Computed values

formula & space group & case & functional & remark & result & expt. \\
\hline
Si & Ia-3 & - & PET-OMAD-S (machine-learned potential) & - & frequency of the lowest Γ-point optical mode (negative values denote imaginary frequencies) 112.7 cm^-1 & - \\
Fe$_{2}$IrPd & P4/mmm & under biaxial strain of -0.8% in the (001) plane & PET-OMat-S (machine-learned potential) & - & V/N 13 Å³ per atom & - \\
HfN$_{6}$Nb$_{4}$V & P3m1 & - & GGA-PBEsol & - & formation energy -1.3 eV per atom & - \\
AgVAs2O7 & P-1 & - & r²SCAN & - & largest single-site spin moment (m$_{max}$) 1.860 Bohr magnetons & - \\
Bi$_{3}$GeInTe$_{7}$ & P3m1 & at a pressure of 1 GPa & rVV10 & - & V/N 33 Å³ per atom & - \\
PbBr$_{2}$ (lead(II) bromide) & P4$_{2}$/mnm & under biaxial strain of +1% in the (001) plane & HSE06@PBE & - & calculated direct band gap 3.274 eV & unstrained PbBr2 (Pnma): band gap 4.1 eV (8 K, two-photon excitation spectroscopy) \\
ErMg2 & P63/mmc & - & GGA-PBEsol & - & density of states within about 0.4 eV of the Fermi energy 2.351 states/eV per atom; spin polarization near the Fermi level -65.97 %; largest single-site spin moment (m$_{max}$) 2.424 Bohr magnetons & ordered moment 7.6 μB (for Er, 3.7 K, neutron powder diffraction) \\
fcc technetium & - & - & GGA-PBE & - & unit-cell parameter a 3.869 Å; mass density 11.23 g cm⁻³; mean distance to the closest neighbouring atom 2.736 Å; shortest Tc nearest-neighbor distance 2.736 Å & Tc (P63/mmc): density 11.5 g/cm³ (at STP) \\
CuOTl & P4$_{3}$22 & - & r²SCAN & doubtful & formation energy -0.5 eV per atom & - \\
HfSe$_{10}$Ti$_{4}$ & P-3m1 & under biaxial strain of +1.2% in the (0001) plane & PW91 & - & calculated energy gap 0.0 eV & - \\
Sr2HfPbO6 & Fm-3m & at 3 GPa & mBJ & doubtful & harmonic average of the effective mass of holes over crystal directions 0.700 m_e & - \\
Ruddlesden-Popper O$_{4}$Sr$_{2}$Zr & I4/mmm & under biaxial strain of +0.8% in the (001) plane & revTPSS & - & V/N 16 Å³ per atom & - \\
BiSe & P21/c & - & PBE+D4 & - & density of states within about 0.2 eV of the Fermi energy 0.335 states/eV per atom & - \\
Bi2SbS3 & P-3m1 & at 1 GPa & GGA-PBE & doubtful & DOS at the Fermi level 0.579 states/eV per atom & - \\
Br$_{6}$K$_{2}$Pb & P4/mnc & - & r²SCAN & - & electron effective mass m* 0.43 m_e & - \\
CrZn3As2Cl2 & Cmm2 & - & PW91 & - & total magnetic moment per atom 0.5 μ_B/atom & - \\
Pb4SSe2Te & Pm & - & r2SCAN+rVV10 & - & calculated energy gap 0.5 eV & - \\
AuCuSn2 & P-3m1 & - & MS2 & - & density of states within about 0.2 eV of the Fermi energy 0.334 states/eV per atom; mean carrier speed at the Fermi energy 11.16 10⁵ m/s & - \\
Mg$_{3}$Se$_{4}$Zn & Cm & - & SevenNet-l3i5 (machine-learned potential) & - & B$_{0}$ 47 GPa & - \\
CoGe$_{2}$Si$_{2}$Ti & R3m & - & WC & - & density of states within about 0.2 eV of the Fermi energy 0.378 states/eV per atom & - \\
Li$_{2}$Sr & Fd-3m & - & PET-OMat-S (machine-learned potential) & - & V/N 32 Å³ per atom & - \\
Ga3AlAsP2Sb & Aem2 & - & DFT-LDA & doubtful: it includes the strain energy of another functional's geometry & formation energy -0.3 eV per atom & - \\
HfSSe & P2/m & +1% uniaxial strain along [001] & PET-OMat-S+D3(BJ) (machine-learned potential) & - & V/N 23 Å³ per atom & - \\
AgBrIRb & R3m & - & GGA-PBE & - & V/N 36 Å³ per atom & - \\